La4Ag3Zn [P4/mmm], at 4 GPa
functional: revTPSS
N(E) within ~0.2 eV of EF: 1.048 states/eV per atom

MgCd3S2Te2 [P3m1]
functional: DFT (PBEsol)
G_VRH: 13.86 GPa
Hill Young's modulus EH: 37.86 GPa
elastic modulus C11: 66.07 GPa
elastic modulus C12: 38.94 GPa
elastic modulus C13: 34.05 GPa
elastic modulus C33: 78.23 GPa

ZrLiAg [P4/nmm]
functional: DFT (PBEsol)
remark: without LO-TO splitting
highest optical phonon frequency at Γ: 360 cm-1

GaAl3As3Sb [Cm], -1% biaxial strain in the (100) plane
functional: DD-RSH-CAM
computed bandgap: 1.5 eV

MgZr3 [I4/mmm], +1.5% biaxial strain in the (001) plane
functional: r2SCAN meta-GGA
remark: without LO-TO splitting
highest optical phonon frequency at Γ: 259 cm-1

chalcopyrite magnesium germanium phosphide, +0.8% uniaxial strain along [001]
functional: r2SCAN meta-GGA
volume: 22 Å^3/atom

AuBiS2 [R-3m], +1.5% biaxial strain in the (0001) plane
functional: DSH
computed bandgap: 1.4 eV

Co2TiSi2 [I4/mmm]
functional: r²SCAN+SOC
volume: 13 Å^3/atom

LuO2 [C2/m]
functional: HSE06+BSE
remark: doubtful
lowest direct exciton binding energy: 1.640 eV
energy of the first bright exciton: 4.294 eV
589 nm refractive index with excitonic contributions included: 2.090

Rb2TeBr3Cl3 [Cm]
functional: r²SCAN+rVV10
computed direct band gap: 2.593 eV

Ga2TeS [P63mc], at 4 GPa
functional: PET-OMat-S+D3(BJ) (machine-learned potential)
volume: 23 Å^3/atom

tungsten diarsenide [C2/m]
functional: PET-OMat-S (machine-learned potential)
lowest zone-center optical phonon frequency (negative if imaginary): 123.6 cm-1

Al2GeS [I-42d]
functional: DFT (PBEsol)
elastic modulus C13: 50.10 GPa
elastic modulus C33: 100.2 GPa
elastic modulus C44: 42.63 GPa
Poisson's ratio (Hill): 0.287
polycrystalline longitudinal sound velocity: 6.026 km/s
polycrystalline transverse sound velocity: 3.291 km/s

V5Al [P4/mmm]
functional: PET-OMat-S (machine-learned potential)
E_f: -0.1 eV/atom

Y2ZnPt3 [R-3m]
functional: MS1
E_f: -1.1 eV/atom

wurtzite cadmium selenide
functional: r2SCAN meta-GGA
remark: without LO-TO splitting
highest optical phonon frequency at Γ: 184 cm-1

Ba3Sc2Cu2O5S2 [I4/mmm], -2.25% uniaxial strain along [001]
functional: evGW@r²SCAN
computed bandgap: 3.2 eV
measured: unstrained Ba3Sc2Cu2O5S2 (I4/mmm): band gap = 3.24 eV (powder, diffuse reflectance)

LaCu [R-3m]
functional: rSCAN
remark: doubtful
⟨vF⟩: 2.726 10⁵ m/s

TaVPd2 [P4mm]
functional: r2SCAN meta-GGA
N(E) within ~0.4 eV of EF: 0.809 states/eV per atom
Γ-point frequency of the computational cell's topmost phonon branch: 262.4 cm-1
mixing energy relative to TaPd and VPd in the P4/nmm structure: 10.95 meV per atom

Mg3Ca [Pm-3m]
functional: DFT-LDA
volume: 25 Å^3/atom

CaMgRh2N2 [P4/mmm]
functional: AM05
N(E) within ~0.2 eV of EF: 0.469 states/eV per atom

Ag2Ga2S3Te [C2], +1.5% biaxial strain in the (001) plane
functional: HSE06 hybrid DFT
computed direct band gap: 1.808 eV
elastic strain energy: 2.490 meV per atom
mean in-plane normal stress in the tension-positive convention: 1.115 GPa

KBiIn2I5Cl [P1]
functional: HISS
remark: doubtful
electron effective mass m*: 1.39 m₀

MgLi2SnTe4 [I-4], at 2 GPa
functional: DFT (PBEsol)
volume: 30 Å^3/atom

Sr2N2H [C2/c]
functional: DFT-LDA
remark: doubtful: it includes the strain energy of another functional's geometry
E_f: -0.8 eV/atom

MnCuF6 [R-3]
functional: r2SCAN meta-GGA
remark: not the ground state; without LO-TO splitting
highest optical phonon frequency at Γ: 607 cm-1

rhombohedral LaFeO3 [R-3c], at 2.5 GPa
functional: mBEEF
magnetization M: 1.0 Bohr magnetons per atom
measured: LaFeO3 (orthorhombic perovskite, Pnma) at ambient pressure: saturation moment per atom = 0.0088 μB (single crystal, in a saturating field, weak ferromagnetic moment of canted antiferromagnet)

YScIn2N4 [P2/m], +2.4% biaxial strain in the (001) plane
functional: TM
computed direct band gap: 1.753 eV

Sc2HfInC [P4/mmm]
functional: SCAN+rVV10
volume: 18 Å^3/atom

Cu2CdSnSe3Te [Cm], -1.5% biaxial strain in the (010) plane
functional: r2SCAN meta-GGA
elastic strain energy: 3.455 meV per atom
mean in-plane normal stress in the tension-positive convention: -1.437 GPa

Bi2PS [R-3m]
functional: PET-MAD-S 1.6 (machine-learned potential)
remark: doubtful: it relaxed to a cell whose proportions differ from the given one's by over 8%; without LO-TO splitting
highest optical phonon frequency at Γ: 231 cm-1

Zn3GeN [Pm-3m]
functional: DFT (PBEsol)
E_f: 0.4 eV/atom